Simulation summary

We ran r²SCAN+rVV10 on Mn at the Nb position (Mn_{Nb}) in C7 Hf2 Nb2 Ta3 in R-3m, rhombohedral (doped with 25% manganese) and found that its density of states within about 0.4 eV of the Fermi energy is 0.274 states/eV per atom, its spin polarization P close to the Fermi level is -1.96 %, its net magnetic moment of the simulation cell (spin only) is 2.507 Bohr magnetons and its largest single-site spin moment (m_max) is 2.622 Bohr magnetons.
We ran optPBE-vdW on the (10-10) surface of Co2Pd in P-62m (15.5 Å film) (remark: doubtful: it includes the strain energy of another functional's geometry) and found that its surface energy per unit area is 1.94 J/m².
We ran DFT-r2SCAN on Li at the Ag position (Li_{Ag}) (site 3 of 3) in Ag5 Cu2 in I4/mmm, tetragonal (substitution level 1/25) and found that its density of states within about 0.4 eV of the Fermi energy is 0.270 states/eV per atom.
When calcium hydride fluoride in Pmc21, orthorhombic is calculated with DFT-PBEsol (remark: doubtful), the directionally averaged hole effective mass (harmonic mean) is 4.202 m_e.
When La3 P1 Sb5 Y3 in P1, triclinic is calculated with DFT-r2SCAN, the volume per atom is 31.3 Å^3/atom.
We ran DD-r²SCANH on Te at the Ag position (Te_{Ag}) in orthorhombic AgCNS (substitution level 1/8) and found that its calculated largest eigenvalue gap in the neighborhood of the Fermi level is 2.181 eV, its calculated energy of the lowest unoccupied state relative to the highest occupied state is 1.841 eV, its net magnetic moment of the simulation cell (spin only) is 1 Bohr magnetons and its largest single-site spin moment (m_max) is 0.171 Bohr magnetons. Experiment gives AgCNS (C2/c) a band gap of 3.4 eV (powder, nanostructure, diffuse reflectance).
When the (100) surface of Co2NiAl5 in I4mm (7.9 Å film) is calculated with DFT-HSE06, the density of states within about 0.2 eV of the Fermi energy is 0.315 states/eV per atom.
When a Be2 Mg1 S3(010) slab in Cc, monoclinic (d_slab = 10.9 Å) is calculated with PBEsol+D3(BJ), the ionization potential is 6.09 eV.
When an As3 Ca2 Pd6(10-10) slab in P-62m, hexagonal (d_slab = 6.3 Å) is calculated with DFT-PBEsol, the WF is 3.81 eV.
We ran BEEF-vdW on Ga2 Mg1 Ru1 in P21/c, monoclinic (remark: doubtful: it includes the strain energy of another functional's geometry) and found that its enthalpy of formation is -0.31 eV atom⁻¹.
When As1 S2 Y3 in P-3m1, trigonal is calculated with TASK, the calculated band-gap energy is 0.00 eV.
When Au1 Pd5 V2 in I4/mmm, tetragonal is calculated with PBEsol+DMFT (remark: not the ground state), the max. long-lived d moment (PM state) is 2.165 Bohr magnetons and the maximum equal-time d-shell moment is 2.664 Bohr magnetons.
We ran r²SCAN+rVV10 on a neutral Se vacancy defect (v_{Se}) (site 4 of 4) in Pt2 Se8 Sn1 Ti1 in C2/m, monoclinic (cell size N_atoms = 24) and found that its average outward breathing displacement of the defect's nearest neighbours is 0.045 Å and its max. displacement of host atoms is 0.333 Å.
When a Be2 Hg1 S4 Zn1(010) slab in Cm, monoclinic (d_slab = 9.2 Å) is calculated with HSEsol, the electron affinity (EA) is 3.40 eV.
When neutral Cu on the Ag site (Cu_{Ag}) (site 2 of 3) in Ag6 Cu1 in I4/mmm, tetragonal (35-atom simulation cell, Cu-rich chemical potentials) is calculated with PET-MAD-S 1.6 (machine-learned potential), the E_f is 0.44 eV.
We ran r²SCAN+SOC on a Cu2 Mo1 Ti3(101) slab in P4/mmm, tetragonal (d_slab = 11.8 Å) and found that its density of states within about 0.2 eV of the Fermi energy is 1.186 states/eV per atom.
When a (010) film of Hf2ZrIn3 (about 13 Å thick ({110} on the underlying tetragonal axes), with Ga for the outermost In) is calculated with HSEsol+SOC, the density of states within about 0.2 eV of the Fermi energy is 0.541 states/eV per atom.
We ran PET-MAD-S 1.6 (machine-learned potential) on C2 Cu3 Ga1 La2 Os4 in I4mm, tetragonal and found that its compression modulus is 149 GPa.
When Co at the Ni position (Co_{Ni}) in nickel monosilicide in Pmmn, orthorhombic (substitution level 1/16) is calculated with DFT-r2SCAN, the density of states within about 0.4 eV of the Fermi energy is 0.234 states/eV per atom.
We ran DFT-r2SCAN on Ba at the La position (Ba_{La}) in Cl6 La1 Rb3 in R-3, rhombohedral (substitution level 1/4) and found that its net magnetic moment of the simulation cell (spin only) is 1 Bohr magnetons and its largest single-site spin moment (m_max) is 0.129 Bohr magnetons.
We ran DFT-HSE06 on Cr in Im-3m and found that its calculated band-gap energy is 0.00 eV. As measured, Cr (Im-3m) has a band gap of 0 eV (a metal, no gap).
We ran DFT (LDA) on Si at the As position (Si_{As}) in As1 Pd5 Sc1 in P4/mmm, tetragonal (substitution level 1/4) and found that its density of states within about 0.4 eV of the Fermi energy is 0.222 states/eV per atom.
We ran DFT-HSE06 on P at the O position (P_{O}) (next to 4 La) in La6 Mo1 O12 in R-3, rhombohedral (substitution level 1/24) and found that its unit-cell edge length c is 10.12 Å, its average distance from the dopant site to its 4 nearest neighbors is 2.888 Å and its lattice volume change on a per-atom basis is 7.560 %.
We ran DFT-HSE06 on Ag at the Pt position (Ag_{Pt}) in Pt1 Rh7 in Fm-3m, cubic (substitution level 1/4) and found that its density of states within about 0.4 eV of the Fermi energy is 0.924 states/eV per atom.